Computed values

Compound  Symmetry  Case  Functional  Remark  Result  experimental value
triclinic SnGe3O4  P1, #1  +1.5% biaxial strain in the (001) plane  rVV10  -  lowest zone-centre optic mode frequency (negative when imaginary) 84.55 1/cm  -
tetragonal AgIn4AlSe8 (silver indium aluminum selenide)  P-42m, #111  -  DFT (PBEsol)  -  G_VRH 15.16 GPa; E_Hill 38.89 GPa; elastic stiffness constant C11 46.15 GPa; elastic stiffness constant C12 27.27 GPa; elastic stiffness constant C13 22.10 GPa  -
LaRh2ZnIn2  Cccm  -  HSEsol  -  computed VBM–CBM gap 0.00 eV  -
rhombohedral KRhSSe  R3m, #160  -  DFT (r2SCAN)  without LO-TO splitting  maximum zone-center phonon frequency (no LO-TO splitting) 300 1/cm  -
tetragonal germanium disulphide  I-42d, #122  -  MACE-MPA-0 (machine-learned potential)  -  lowest zone-centre optic mode frequency (negative when imaginary) 84.71 1/cm  -
cubic LiHfIrGe (lithium hafnium iridium germanide)  F-43m, #216  on the lattice of LiHfIrSi  DFT (PBEsol)  doubtful: two programs disagree under PBEsol  computed VBM–CBM gap 1.35 eV  -
tetragonal Pd8TeS  P-4, #81  -2.4% biaxial strain in the (001) plane, other dimensions held  DFT (r2SCAN)  -  lowest zone-centre optic mode frequency (negative when imaginary) 64.86 1/cm  -
KRb2ScCl6  R-3  -  PET-OMat-S (machine-learned potential)  -  K0 15 GPa  -
orthorhombic Sr-Co-In compound SrCoIn2  Cmcm, #63  -  DFT (LDA)  -  ΔEf -0.20 eV/atom  -
calcite-type GaBO3  R-3c  -  TM  -  ΔEf -2.21 eV/atom  -
tetragonal Hf-Ta-Ru compound HfTa2Ru3  P4/mmm, #123  on the lattice of HfZr2Ru3  hybrid DFT (HSE06)  -  average DOS within approximately ±0.2 eV of the Fermi level 0.903 states/eV per atom  -
tetragonal HfTiN2S  I4mm, #107  -  DFT (PBEsol)  -  frequency of the highest optical mode at Γ in the computed cell 828.8 1/cm  -
BaPt3  R-3m  -4.5% uniaxial strain along [11-20], other dimensions held  hybrid DFT (HSE06)  -  computed VBM–CBM gap 0.00 eV  -
orthorhombic Ca2MgPAs  Cmc2_1, #36  -  DFT (PBEsol)  -  lowest zone-centre optic mode frequency (negative when imaginary) 95.27 1/cm; average electronic part of the relative permittivity 8.764; n_avg (long-wavelength limit, mean over directions) 2.961  -
ZrAgZnIn  P4mm  -  DFT (PBEsol)  -  average DOS within approximately ±0.2 eV of the Fermi level 0.473 states/eV per atom; average Fermi velocity 5.236 10⁵ m/s; G_VRH 41.55 GPa; E_Hill 110.1 GPa; elastic stiffness constant C11 142.5 GPa; elastic stiffness constant C12 81.71 GPa  -
tetragonal AgCu2I4 (silver copper iodide)  P-42m, #111  +1.2% biaxial strain in the (001) plane  DFT (r2SCAN)  -  unit-cell parameter a 6.059 Å; c-axis length 6.249 Å; ρ 5.376 g/cm3; ⟨dNN⟩ 2.627 Å; shortest Ag nearest-neighbour distance 2.794 Å; d_max from Ag to its first coordination shell 2.794 Å  -
MoPt2-type WPt2  -  +3% biaxial strain in the (001) plane, other dimensions held  DFT (r2SCAN)  -  computed VBM–CBM gap 0.00 eV  -
Au2AgSn  Pm  -  hybrid DFT (HSE06)  doubtful: it includes the strain energy of another functional's geometry  ΔEf -0.03 eV/atom  -
cubic Ca-Hf-Ir-Al compound CaHfIrAl  F-43m, #216  -  PET-OMat-S (machine-learned potential)  -  lowest zone-centre optic mode frequency (negative when imaginary) 114.0 1/cm  -
LuPd2Ga2  I4/mmm  on the lattice of LuPd2Si2  DFT (r2SCAN)  -  ⟨dNN⟩ 2.520 Å; Ga-site bond length averaged over the 5 nearest neighbours 2.409 Å  -
Cs2MoOBr5  I4mm  -1.5% biaxial strain in the (001) plane  hybrid DFT (HSE06)  -  maximum atom-resolved spin moment 0.480 μB; E_strain 0.689 meV/atom; mean in-plane stress σ∥ (positive = tensile) -0.208 GPa  -
orthorhombic KLaGe2O6  Imm2, #44  -  r2SCAN+D3(BJ)  doubtful  orientationally averaged effective hole mass (harmonic average) 1.106 m_e  -
tetragonal CdZn3Se4 (cadmium zinc selenide)  P-4m2, #115  +1.5% biaxial strain in the (110) plane, other dimensions held  DD-r2SCANH  -  computed Eg^dir 2.207 eV  CdZn3Se4 (alloy, F-43m): band gap 2.46 eV (film, 15 K, photoluminescence)
monoclinic titanium triselenide  P2_1/m, #11  -  TM  doubtful: it includes the strain energy of another functional's geometry  ΔEf -0.91 eV/atom  -